{"compound": "tetragonal HfAl", "space_group": "P4/mmm", "measured": "HfAl (Cmcm): formation enthalpy = -79.79 kJ/mol (direct synthesis calorimetry)", "method": "DFT-r2SCAN", "enthalpy of formation [eV/atom]": -0.39}
{"compound": "Na2InAlTe4", "space_group": "I-42m", "method": "DFT-HSE06", "calculated bandgap [eV]": 1.72}
{"compound": "TiSn4O10", "space_group": "P-1", "method": "r2SCAN+rVV10", "G [GPa]": 102, "Young's modulus of elasticity [GPa]": 264}
{"compound": "tetragonal Cu2InBS4", "space_group": "I-4", "method": "DFT-HSE06", "calculated bandgap [eV]": 2.44}
{"compound": "rhombohedral HgAlSbTe", "space_group": "R3m", "method": "perturbation theory (r2SCAN)", "high-frequency dielectric constant used as input to AMSET": 11.6}
{"compound": "delafossite copper scandium oxide", "space_group": "R-3m", "measured": "volume = 12.75 Å³/atom (diffraction)", "method": "DFT-HSE06", "average volume per atom [Å³/atom]": 12.8}
{"compound": "orthorhombic Y2GaTe", "space_group": "Cmcm", "method": "DFT-r2SCAN", "remark": "metallic, and in good metals electrons carry most of the heat", "Debye average elastic wave velocity (vm) [km/s]": 2.94, "max. P-wave velocity VP over all directions [km/s]": 5.23, "lowest elastic wave velocity along any direction [km/s]": 2.37, "Zac (polycrystalline) [MRayl]": 26.8, "minimum lattice thermal conductivity at 300 K (Cahill model) [W/m·K]": 0.59}
{"compound": "monoclinic Rh2In5", "space_group": "C2/m", "system": "(31-1) surface plane", "method": "r2SCAN+rVV10", "surface energy σ [J m-2]": 1.05}
{"compound": "Mg2CdZn2Te5", "space_group": "C2", "method": "DD-r2SCANH with spin-orbit coupling", "calculated bandgap [eV]": 2.64}
{"compound": "zircon-type yttrium orthovanadate", "method": "DFT-r2SCAN", "ε_elec from r2SCAN": 3.96}
{"compound": "monoclinic Na2MnO3", "space_group": "C2/m", "method": "Boltzmann equation in r2SCAN+U", "κC/(κP + κC) at T = 300 K (r2SCAN+U phonon BTE) [%]": 4.65, "mean relative phonon linewidth at 300 K (BTE, r2SCAN+U) [%]": 1.17}
{"compound": "kesterite-type Cu2ZnSiTe4", "measured": "Cu2ZnSiTe4 (tetragonal, I-42m): band gap = 1.47 eV", "method": "r2SCAN+rVV10", "calculated bandgap [eV]": 0.73}
{"compound": "Sc3Cu2Ga", "space_group": "P-3m1", "system": "(10-12) surface", "method": "DFT-r2SCAN", "WF [eV]": 3.76}
{"compound": "tetragonal germanium ditelluride (GeTe2)", "space_group": "I-42d", "measured": "GeTe2 (phase not stated): optical gap = 0.84 eV (film, annealed at 80 °C, partly crystallised, Tauc plot)", "method": "HSEsol", "calculated direct band gap [eV]": 1.65, "calculated band gap with SOC [eV]": 0.61, "ρ [g cm⁻³]": 5.42, "E_hull (compound itself excluded from the hull) [meV per atom]": 27}
{"compound": "Gd2SnI2", "space_group": "P-3m1", "method": "r2SCAN+rVV10", "ρ [g cm⁻³]": 6.34, "E_hull (compound itself excluded from the hull) [meV per atom]": -10, "cohesive energy [eV/atom]": 4.27}
{"compound": "orthorhombic bismuth metasilicate", "space_group": "Cmc21", "method": "DFT-r2SCAN", "ρ [g cm⁻³]": 7.82, "E_hull (compound itself excluded from the hull) [meV per atom]": 11, "cohesive energy [eV/atom]": 4.91}
{"compound": "cubic PtAsP", "space_group": "P213", "method": "r2SCAN+rVV10", "lattice thermal conductivity κa at 300 K from r2SCAN BTE calculations [W/m·K]": 49.42, "κph(300 K) parallel to b from the Peierls–Boltzmann equation at the r²SCAN level [W/m·K]": 49.42, "r2SCAN BTE lattice thermal conductivity along c at 300 K [W/m·K]": 49.42, "phonon mean free path at 50% cumulative lattice thermal conductivity at 300 K (BTE, r2SCAN) [nm]": 270.4, "isotope-pure κph at T = 300 K, averaged over directions (BTE, r2SCAN) [W/m·K]": 50.13, "proportion of heat-carrying phonon scattering due to four-phonon interactions in an r2SCAN BTE calculation at 300 K [%]": 3.0}
{"compound": "orthorhombic SiAsSe", "space_group": "Pnna", "method": "HSE06+D3", "enthalpy of formation [eV/atom]": -0.29}
{"compound": "tetragonal Zn3BeS4", "space_group": "I-42m", "system": "temperature: 300", "method": "Boltzmann equation in r2SCAN", "r²SCAN-calculated mean κph at 300 K [W/m·K]": 18.92, "worst-direction phonon thermal conductivity kph at 300 K (Boltzmann transport, r2SCAN) [W/m·K]": 18.52, "lattice thermal conductivity anisotropy ratio κ_max/κ_min at 300 K (BTE, r2SCAN)": 1.07, "average phonon linewidth-to-frequency ratio at 300 K from the Boltzmann transport equation with r2SCAN [%]": 0.75, "coherence fraction κC/(κP + κC) at 300 K from r2SCAN BTE calculations [%]": 0.55}
{"compound": "orthorhombic BaHo2NiO5", "space_group": "Immm", "method": "Boltzmann equation in r2SCAN+U", "remark": "without scattering by spins", "ratio of κph along the most conductive direction to that along the least conductive (300 K, Boltzmann equation, r²SCAN+U)": 1.45, "r2SCAN+U BTE phonon thermal conductivity κph in the direction of poorest heat conduction at 300 K [W/m·K]": 2.78, "isotropically averaged lattice contribution to the thermal conductivity at 300 K (DFT+U, r2SCAN functional) [W/m·K]": 3.46}
{"compound": "hexagonal MoRu7", "space_group": "P-6m2", "system": "(10-10) surface plane", "method": "DFT-r2SCAN", "surface energy σ [J m-2]": 2.99}
{"compound": "monoclinic Zr8C4N3", "space_group": "C2/m", "method": "r2SCAN+rVV10", "average volume per atom [Å³/atom]": 13.4}
{"compound": "orthorhombic ScSbTe3", "space_group": "Pnma", "method": "r2SCAN, of the electrons alone, at long wavelengths", "optical anisotropy Δn": 0.352, "index of refraction (n)": 3.580}
{"compound": "orthorhombic Mn5Co3", "space_group": "Cmmm", "method": "r2SCAN+rVV10", "enthalpy of formation [eV/atom]": -0.17}